Calculations on Li2MgHfO4 (I-4m2, tetragonal) with r2SCAN yield a net spin moment of 0.0 μB/atom.

With r2SCAN+U, we obtain for SrMn2F6 (P-31m, trigonal) (remark: the magnetic order is undecided) a net spin moment of 1.1 μB/atom.

With PBEsol, we obtain for Cr3GeN (P-421m, tetragonal) (remark: the magnetic order is undecided) a net spin moment of 0.1 μB/atom.

With HSE06, we obtain for Cd2Si2Sb3P (C2, monoclinic) a net spin moment of 0.0 μB/atom.

With r2SCAN, we obtain for Sc3Ni2Zn3 (P-62m, hexagonal) a net spin moment of 0.0 μB/atom.

Calculations on Sr3Ni4In4 (I-43m) with LDA yield a net spin moment of 0.0 μB/atom.

Calculations on Ti4Ni2As3 (Amm2) with r2SCAN yield a net spin moment of 0.0 μB/atom.

Calculations on Ca2NbO4 (Pbam, orthorhombic) with r2SCANh yield a net spin moment of 0.0 μB/atom.

With r2SCAN, we obtain for Pt2Ag (P-3m1) a net spin moment of 0.0 μB/atom.

With r2SCAN, we obtain for Ti4TaRe (P4/mmm) a net spin moment of 0.0 μB/atom.

With PBEsol, we obtain for HfVGe (I4/mmm, tetragonal) a net spin moment of 0.0 μB/atom.

With r2SCAN, we obtain for ilmenite-type zinc metagermanate (R-3, rhombohedral) a net spin moment of 0.0 μB/atom.

With r2SCAN, we obtain for LaCo3CuC (P6/mmm, hexagonal) a net spin moment of 0.0 μB/atom.

With r2SCAN+rVV10, we obtain for Pb4Ti2Sb2O13 (P1, triclinic) a net spin moment of 0.0 μB/atom.

Calculations on ErCo3Ga2 (P6/mmm, hexagonal) with r2SCAN (remark: 4f moments left out) yield a net spin moment of 0.0 μB/atom.

Calculations on Y4NiMn3O12 (P-1, triclinic) with r2SCAN yield a net spin moment of 0.7 μB/atom.

Calculations on MnFe2Ga3 (Cmmm, orthorhombic) with r2SCAN yield a net spin moment of 0.0 μB/atom.

With r2SCAN, we obtain for Pr2CoC (Cmcm) (remark: 4f moments left out; the magnetic order is undecided) a net spin moment of 0.2 μB/atom.

Calculations on Ba3Ga4O9 (P-1, triclinic) with r2SCAN yield a net spin moment of 0.0 μB/atom.

Calculations on Ba3Si6O12N2 (P-3, trigonal) with r2SCAN+rVV10 yield a net spin moment of 0.0 μB/atom.

With r2SCAN, we obtain for Mn3AlC (Pm-3m, cubic) a net spin moment of 0.0 μB/atom. Experimentally, it has a saturation moment per atom of 0.726 μB (powder, 77 K, Faraday balance).

Calculations on HfZr5N6 (P63/mcm) with r2SCAN yield a net spin moment of 0.0 μB/atom.

Calculations on SrIr2Ge2 (I4/mmm, tetragonal) with r2SCAN yield a net spin moment of 0.0 μB/atom.

Calculations on rocksalt lutetium bismuthide (Fm-3m, cubic) with r2SCAN yield a net spin moment of 0.0 μB/atom.